C4H10N8O6Sr (P-1): calculated and measured properties

Volume
- expt.: 9.76 Å³/atom (153 K, diffraction)
- calculated, r²SCAN+rVV10: 9.3 Å³/atom